Formula & Space group & Case & measured & Method & Remark & Result \\
\hline
MoSSe & P6̄m2 & +2.4% (0001) biaxial strain & - & DFT (LDA) & doubtful: the gap is so narrow that the bands may be inverted & hole effective mass m_h* harmonically averaged over directions 0.668 m_e \\
hafnium zirconate & P4̄m2 & [110] axis strained uniaxially by +3% & - & DFT-PBEsol & - & a-axis lattice constant 3.610 Å; lattice parameter c 5.137 Å; calculated density 8.281 g/cc; ⟨d_NN⟩ 2.076 Å; minimum distance from Zr to its nearest neighbors 2.082 Å; distance from zirconium to the furthest atom in its first coordination sphere 2.082 Å \\
barium strontium hafnium oxide (BaSrHf₂O₆) & P4/mmm & +1.6% (110) biaxial strain & - & DFT-PBEsol & - & average electron effective mass 0.47 m_e \\
CaZn3O4 & Amm2 & - & - & DFT-PBE & - & average electron effective mass 0.23 m_e \\
intermetallic TbNiPb₄ & Cmcm & - & - & DFT-PBE & - & atomic volume 26.6 Å3/atom \\
InGaTe2 & I222 & -1% biaxial strain in the (010) plane & - & WC & doubtful: the gap is so narrow that the bands may be crossed or inverted & calculated band-gap energy 0.04 eV \\
thallium potassium manganese fluoride (TlKMnF₄) & I4mm & - & - & PBEsol+U & - & atomic volume 16.8 Å3/atom \\
HfZr₂GeO₈ & Amm2 & - & - & DFT-r2SCAN & doubtful & hole effective mass m_h* harmonically averaged over directions 1.711 m_e \\
P & - & sheet, +0.8% biaxial strain in its plane & - & revPBE & without LO-TO splitting & highest phonon wavenumber at q = 0 (without LO–TO splitting) 448 cm^-1 \\
indium aluminum arsenide (In₂AlAs₃) & P3m1 & - & - & DFT-PBEsol & - & C33 114.8 GPa; C44 26.30 GPa; Poisson's ratio from the Hill-averaged bulk and shear moduli 0.287; Vickers hardness (empirical model) 4.539 GPa; speed of sound (longitudinal, polycrystalline) 4.462 km s⁻¹; shear sound speed (polycrystalline) 2.439 km s⁻¹ \\
NdMn2Si2 & I4/mmm & - & saturation moment per atom 1.03 μB (ThCr2Si2 type, powder, 4.2 K, at 20 kOe, Faraday method) & PBEsol+U & - & net magnetization 1.29 μB/atom \\
SnGe₃Se₃Te & Pm & - & - & rVV10 & - & hole effective mass m_h* harmonically averaged over directions 0.352 m_e \\
HfMoS₂Te₂ & P3m1 & +1.6% (0001) biaxial strain & - & DFT (LDA) & - & calculated band-gap energy 0.00 eV \\
W₂Mo₂S₇Se & Pm & - & - & PBE+D3(BJ) & - & average electron effective mass 0.63 m_e \\
Sn₂Ge₂SeTe₃ & Cm & [001] axis strained uniaxially by +1.5% & - & PET-OMat-S (machine-learned potential) & - & atomic volume 30.0 Å3/atom \\
sinoite (disilicon dinitride oxide) & - & [100] axis strained uniaxially by +1% & - & DFT (LDA) & - & calculated band-gap energy 4.87 eV \\
AlN & F-43m & - & - & MS2 & doubtful & hole effective mass m_h* harmonically averaged over directions 0.652 m_e \\
Pb₃Ge₈C & Pm & - & - & PBE+D3 & - & DOS within ~0.4 eV of E_F 0.314 states/eV per atom \\
orthorhombic barium titanium oxide & - & +2% (100) biaxial strain & BaTiO3 (P4mm): band gap 3.2 eV (undoped) & GW (G0W0 from PBE) & - & calculated band-gap energy 4.08 eV \\
In₆NSb₅ & P4̄m2 & - & - & DFT-PBE & - & atomic volume 32.2 Å3/atom \\
magnesium tin sulfide (MgSnS₂) & - & ultrathin sheet, uniaxial strain ε_xx = +2%, x ∥ shortest lattice vector & - & GLLB-SC & doubtful & hole effective mass m_h* harmonically averaged over directions 1.611 m_e \\
intermetallic Mn₂FeCo & Pmm2 & - & - & RPBE & doubtful & DOS within ~0.2 eV of E_F 1.149 states/eV per atom; mean carrier speed at the Fermi energy 2.723 10⁵ m/s \\
Ag₅Cl₄Br & I4/mmm & - & - & DFT-PBEsol & - & calculated direct gap E_g,dir 2.181 eV \\
molybdenum antimonide (MoSb) & P6̄m2 & - & - & PET-MAD-S 1.6 (machine-learned potential) & - & atomic volume 19.7 Å3/atom \\
wurtzite gallium monoarsenide & P6₃mc & - & GaAs (cubic, F-43m): band gap 1.4 eV (298 K) & GW (G0W0 from PBEsol) & - & calculated band-gap energy 1.25 eV \\
rhombohedral elemental antimony & - & -2.25% (101̄0) biaxial strain & unstrained Sb (R-3m): volume 29.96 Å³/atom (4 K, diffraction) & PET-OMat-S (machine-learned potential) & - & atomic volume 31.2 Å3/atom \\
Li₂Fe₂PAs & P4mm & +3% (110) biaxial strain & - & DFT-PBEsol & - & lattice strain perpendicular to the (110) planes -0.895 % \\
InB7N8 & Amm2 & - & - & DFT (LDA) & doubtful: it includes the strain energy of another functional's geometry & ΔE_f -1.01 eV/atom \\
SnGeTe2 & Pmn21 & - & - & DFT (LDA) & - & lowest zone-center optical phonon frequency (negative if imaginary) 19.56 cm^-1 \\
39R-carborundum & R3m & - & SiC (alpha, wurtzite, P63mc): electron mass 0.6 m_e (300 K) & GFN1-xTB (tight binding) & - & average electron effective mass 0.64 m_e \\
intermetallic Pt₃IrAl₄ & R3 & - & - & PET-MAD-S 1.6 (machine-learned potential) & - & atomic volume 14.4 Å3/atom \\
mercury zinc tin oxide (HgZnSn₂O₆) & R3 & -1.2% (0001) biaxial strain & - & HSE06@PBE & - & calculated direct gap E_g,dir 2.135 eV \\